Calculated properties

formula; space group; functional; remark; cell volume per atom [Å3/atom]; measured
FeNi5Pt8In2; Fmmm; DFT (PBEsol); -; 14.0; -
tetragonal UBi2 intermetallic; P4/nmm, #129; PET-OMat-S (machine-learned potential); not the ground state; 30.2; volume 29.33 Å³/atom (diffraction)
rhombohedral YScCSe; R3m, #160; PET-OMat-S (machine-learned potential); -; 18.4; -
trigonal Dy2O2S; P-3m1, #164; DFT (PBEsol); -; 15.9; -
orthorhombic W5Al6 intermetallic; Cmmm, #65; PET-OMAD-S (machine-learned potential); -; 15.0; -
Cs2Rb2Na8As3P; Fmm2; HSE06 hybrid DFT; -; 32.5; -
orthorhombic Li6AsBi; Amm2, #38; DFT-LDA; -; 17.5; -
monoclinic NbW4 intermetallic; C2/m, #12; PET-OMAD-S (machine-learned potential); -; 16.0; -